N4Pd2Ta5 in P63/mmc, no. 194, spin polarization neglected | DFT-r2SCAN | density: 14.43 g/cm^3 | cohesive energy (E_coh): 7.04 eV atom⁻¹ | D(EF): 0.353 per eV per atom
Ba4Cu2FMgO5ScTe2 in P4/nmm, no. 129 | HSE06+D3 | net magnetization: 0.00 μB per atom
CuPS in Pna21 | the study of doping limits (r2SCAN, against HSE06's band edges) | depth of the n-type pinning level below the bottom of the conduction band: 0.56 eV | p-type doping limit above the VBM: -0.97 eV
AlAs8In7 in P21212, no. 18 | DFT-HSE06 | calculated band-gap energy (incl. SOC): 0.61 eV
Ba3Se5V in Pnma, no. 62, (010) slab, slab: large | the study of adsorption in HSE06 (starting from r2SCAN+rVV10's structures) | HSE06 adsorption energy of H: -0.30 eV
Ag2GeSTe2 in Cmc21, no. 36 | DFT-HSE06 | calculated smallest valence-to-conduction band separation at the same k-point: 0.90 eV
B14Ca6O42TcZr7 in R-3, no. 148 | DFT-HSE06 | calculated band gap: 3.64 eV
Na15O20W4 in P-1, no. 2, (010) slab, on: anion | r2SCAN+U | H adsorption energy at an anion site: -2.57 eV
Hf2HgN2Y in P63/mmc, no. 194 | DFT-r2SCAN | density: 11.74 g/cm^3 | formation energy with respect to competing phases: 103 meV atom⁻¹ | cohesive energy (E_coh): 5.85 eV atom⁻¹ | D(EF): 0.32 per eV per atom
Al2O12Si3Yb3 in Ia-3d, no. 230 | DFT-r2SCAN | density: 6.68 g/cm^3 | formation energy with respect to competing phases: 7 meV atom⁻¹ | cohesive energy (E_coh): 6.30 eV atom⁻¹
BiCuO2 in P21/m, no. 11, (001) slab | band alignment (HSE06, as a correction to r2SCAN+rVV10) | minimum band offset relative to GaAs (HSE06): -0.20 eV | hybrid-functional (HSE06) hole barrier ΔEv from GaAs for the most stable surface: -0.20 eV | HSE06 CBO vs. GaAs at the lowest-energy facet: 0.56 eV
FeKO2 in P213, no. 198 | DFT-PBEsol | enthalpy of formation: -1.51 eV atom⁻¹; vs experiment: FeKO2 (Pbca): formation enthalpy = -691 kJ/mol, or -1.79 eV/atom (298 K, thermochemical tables)